Simulation summary

formula & symmetry & experimental value & functional & result \\
\hline
La5Sb4S & I4/m & - & r2SCAN+rVV10 & shear modulus of elasticity 35 GPa; Young's modulus 89 GPa \\
CaSnO3 & C2/m & CaSnO3 (Pnma): bulk modulus 167.2 GPa (powder, ultrasonic interferometry) & r2SCAN & K$_0$ 81 GPa \\